| formula | symmetry | system | method | remark | calculated band gap [eV] | observed |
|---|---|---|---|---|---|---|
| BiNa5O5 | C2/m | - | DD-r²SCANH | - | 3.4 | - |
| In3Ga3PAs5 | R3 | -0.5% uniaxial strain along [0001] | r²SCAN0 | - | 1.4 | - |
| C5H4F2OS2 | C2/c | biaxially strained by +1.5% in the (100) plane, cell otherwise fixed | HSE06+D3 | - | 4.6 | - |
| SSeW | P-6m2 | P-6m2 ordered phase, 0% dissimilar pairs | rVV10 | - | 0.7 | SSeW (P3m1): optical gap = 1.9 eV (film, 1 layer, 0 K, photoluminescence) |
| Ag7Ir | Fm-3m | pressure: 3 GPa | optB86b-vdW | - | 0.0 | - |
| GeH3BCl5NSi | P21/m | at 1 GPa | DD-PBE0 | - | 7.8 | - |
| HfS8Sn2Zr | P2/m | - | PBEsol0 | - | 1.6 | - |
| BTe | Fmm2 | strained +2.25% in shear between [010] and [100] | GLLB-SC | - | 2.0 | - |
| CuMg4PdPt2 | R-3m | - | hybrid DFT (HSE06) | - | 0.0 | - |
| InMgPdZr | F-43m | - | MS-B86bl | - | 0.0 | - |
| CdH6Pb2 | I4/mmm | - | hybrid DFT (HSE06) | - | 0.0 | - |
| Pd3Te8 | R-3 | - | DFT (PBEsol) | - | 0.0 | - |
| Ir5RhTa2 | Amm2 | - | hybrid DFT (HSE06) | - | 0.0 | - |
| Ca3FeNb2O9 | P-3m1 | at 3 GPa | DFT (PBEsol) | doubtful: the run may have ended in a false, metastable or unconverged electronic or spin state | 0.0 | - |
| ordered Mg0.5Cd0.5Se | P-4m2 | - | DFT (PBEsol) | - | 1.4 | - |
| MgBe7S5Se3 | P3m1 | - | DFT (r2SCAN) | - | 2.9 | - |
| Cd3Pb3Se2Te4 | Cm | - | hybrid DFT (HSE06) | - | 1.6 | - |
| CaMgCd2Al2 | P-3m1 | on the lattice of CaMgZn2Al2 | hybrid DFT (HSE06) | - | 0.0 | - |
| CClF3 | Cmc21 | at 2 GPa | DFT (LDA) | - | 6.7 | - |
| NiO4V | Imma | - | hybrid DFT (HSE06) | - | 1.7 | - |
| C4Nb2WZr | C2/m | - | HISS | - | 0.0 | - |
| AlAsGaSb | P2/m | in the GaAlPSb lattice | hybrid DFT (HSE06) | - | 0.0 | - |
| L12 FePt3 | - | - | SCAN+rVV10 | not the ground state | 0.0 | - |
| GeSe | P63/mmc | at 2 GPa | hybrid DFT (HSE06) | - | 0.0 | GeSe (Pnma) at ambient pressure: band gap = 1.08 eV (powder, optical reflectance) |
| Mo4Ti3 | I4/mmm | -0.8% biaxial strain parallel to (001) | r²SCAN+SOC | - | 0.0 | - |
| NiCoSi4 | R-3m | on the lattice of IrCoSi4 | DFT (PBEsol) | - | 0.0 | - |
| Cd3HgSeS3 | Amm2 | - | hybrid DFT (HSE06) | - | 1.3 | - |
| Ge3Y | Cmcm | +2% biaxial strain parallel to (100) | DFT (PBEsol) | - | 0.0 | - |
| AlInO3 | R3c | -0.5% biaxial strain parallel to (0001) | DFT (PBEsol) | - | 2.5 | - |
| VTe3 | P21/m | - | r²SCAN+rVV10 | - | 0.0 | - |
| AgBaBi2Cu | P4/nmm | in the BaAgCuSb2 lattice | HSE12 | - | 0.0 | - |
| Al5As2N2Sb | R3m | - | hybrid DFT (HSE06) | - | 0.0 | - |